Calculated properties

- rhombohedral Pd3CuGa4 intermetallic [R3]: r2SCAN mean atomic volume 14 Å^3/atom
- monoclinic barium tin oxide Ba6SnO2 [C2/m]: r2SCAN+rVV10 mean atomic volume 41 Å^3/atom
- monoclinic BaSCNCl [P21/m]: r2SCAN mean atomic volume 24 Å^3/atom; vs experiment: volume = 23.32 Å³/atom (diffraction)
- rhombohedral CsKCl2O8 [R-3m]: r2SCAN mean atomic volume 17 Å^3/atom